| compound | space group | case | method | atomic volume [Å^3/atom] | expt. |
|---|---|---|---|---|---|
| D022 TaAl3 | I4/mmm | - | PET-OMAD-S (machine-learned potential) | 16 | volume 15.75 Å³/atom (293 K, diffraction) |
| CaCl2 (calcium chloride) | Fm-3m | - | r2SCAN | 25 | CaCl2 (Pnnm): volume 28.09 Å³/atom (diffraction) |
| cubic diamond (carbon) | - | under an applied pressure of 8 GPa | PBEsol | 6 | C (Fd-3m) at ambient pressure: volume 5.67 Å³/atom (313 K, diffraction) |
| B1 rubidium chloride | - | - | LDA | 32 | volume 35.63 Å³/atom (diffraction) |
| N2NbV | P-6m2 | - | PET-OMAD-S (machine-learned potential) | 9 | - |
| zinc-blende indium phosphide | - | - | PBE | 27 | volume 25.27 Å³/atom (diffraction) |
| Al2BAs3 | I-4m2 | - | PET-MAD-S 1.6 (machine-learned potential) | 20 | - |
| Al2AsP | P-4m2 | - | PET-MAD-S 1.6 (machine-learned potential) | 22 | - |
| CaMg2N2 (calcium magnesium nitride) | P-3m1 | (0001)-plane biaxial strain: -2.4% | LDA | 12 | - |
| Br4Cs3Rb | Pm-3m | - | PET-OMAD-S (machine-learned potential) | 45 | - |
| NiAs-type scandium monotelluride | P6_3/mmc | uniaxial [0001] strain of -1.2% | PBE | 26 | - |
| Cs2AgBiBr6 (cesium silver bismuth bromide) | Fm-3m | - | PBEsol | 35 | - |
| C2NbTi | P4/nmm | superlattice, 2/2 stacking | PBEsol | 11 | - |
| GeSi2Sn | P-4m2 | (001)-plane biaxial strain: -1% | PET-OMat-S (machine-learned potential) | 25 | - |
| half-Heusler AlLiSi | - | under an applied pressure of 5 GPa | SevenNet-l3i5 (machine-learned potential) | 16 | AlLiSi (F-43m) at ambient pressure: volume 17.38 Å³/atom (diffraction) |
| FeSi-type RuSi | P213 | - | PBE | 13 | - |
| Ta2VN3 | P-6m2 | - | r2SCAN | 10 | - |
| wurtzite aluminum nitride | - | (0001)-plane biaxial strain: +1% | PET-OMat-S+D3(BJ) (machine-learned potential) | 11 | unstrained AlN (P63mc): volume 10.43 Å³/atom (diffraction) |
| hcp cadmium | - | - | PET-OMAD-S (machine-learned potential) | 21 | volume 21.59 Å³/atom (diffraction) |
| Al2Ir | P4/mmm | - | r2SCAN | 17 | - |
| A15 RhV3 | - | - | PBEsol | 13 | volume 13.54 Å³/atom (diffraction) |
| GeHfNi | F-43m | (001)-plane biaxial strain: -2.4% | PBE | 16 | - |
| zinc-blende AlAs | F-43m | -2.4% uniaxial strain along [110] | GFN1-xTB (tight binding) | 21 | unstrained AlAs (F-43m): volume 22.67 Å³/atom (diffraction) |
| W3Ni | Pm-3m | - | PET-OMat-S (machine-learned potential) | 15 | - |
| LuAsO4 | I41/amd | - | LDA | 12 | volume 12.53 Å³/atom (diffraction) |
| hexagonal close-packed sodium | - | - | r2SCAN | 38 | volume 37.81 Å³/atom (5 K, diffraction) |
| Rb (rubidium) | Im-3m | - | PW91 | 74 | volume 88.70 Å³/atom (90 K, diffraction) |
| AlBNAs | R3m | - | PET-OMAD-S (machine-learned potential) | 12 | - |
| As3GaIn2 | I-4m2 | - | PET-OMAD-S (machine-learned potential) | 26 | - |
| AgAlRuTi | I-4m2 | - | PBEsol | 15 | - |
| Ti2RuAl | Fm-3m | - | PET-OMat-S (machine-learned potential) | 15 | - |
| CaCN2 (calcium cyanamide) | R-3m | under an applied pressure of 4 GPa | r2SCAN | 14 | CaCN2 (R-3m) at ambient pressure: volume 14.54 Å³/atom (diffraction) |